Computed values

- Zn6STe5 (P3m1), -1.5% biaxial strain in the (10-10) plane: Stillinger-Weber (force field) cell volume per atom 26.4 Å3/atom
- Cs2MnF6 (P-3m1): vdW-DF-cx largest on-site spin moment 2.618 μB
- HfNiGe (P4/nmm): r2SCAN cell volume per atom 15.3 Å3/atom
- CrAg4 (P-1), at the lattice parameters of CrPt4: BEEF-vdW magnetic moment 0.00 Bohr magnetons per atom
- tetragonal SrTiO3 (I4/mcm), (001) in-plane biaxial strain of -3%: MACE-MPA-0 (machine-learned potential) cell volume per atom 11.8 Å3/atom [experiment: unstrained SrTiO3 (I4/mcm): volume 11.84 Å³/atom (diffraction)]
- CaNiF6 (R-3): SCAN+rVV10 (remark: doubtful) harmonic average of the effective mass of holes over crystal directions 4.118 m_e
- TiNbCo5Ni (Pmm2): PET-OMat-S (machine-learned potential) cell volume per atom 11.8 Å3/atom
- W2Ru3IrCo2 (Pmm2): SevenNet-0 (machine-learned potential) bulk modulus B 272 GPa
- Ag5Pt2 (I4/mmm): MACE-MPA-0 (machine-learned potential) cell volume per atom 17.2 Å3/atom
- Ba2MgZnN (P4/mmm): PBEsol single-crystal elastic constant C33 96.99 GPa, single-crystal elastic constant C44 24.81 GPa, Hill-averaged Poisson ratio 0.252, aggregate compressional wave velocity VP 3.886 km s⁻¹, speed of sound (shear waves, polycrystal) 2.237 km s⁻¹, Debye temperature from elastic constants 248.2 K
- Sn5Ge3O8 (P4mm), P4mm atomic arrangement with 50% mixed pairs: r²SCAN+rVV10 heat of formation -1.33 eV per atom
- CdHfNbC (P2/m): PBEsol density of states N(E) averaged over approximately EF ± 0.2 eV 0.566 states/eV per atom, GH 71.45 GPa, VRH-averaged elastic modulus E 183.4 GPa, Hill-averaged Poisson ratio 0.283, aggregate compressional wave velocity VP 4.816 km s⁻¹, speed of sound (shear waves, polycrystal) 2.649 km s⁻¹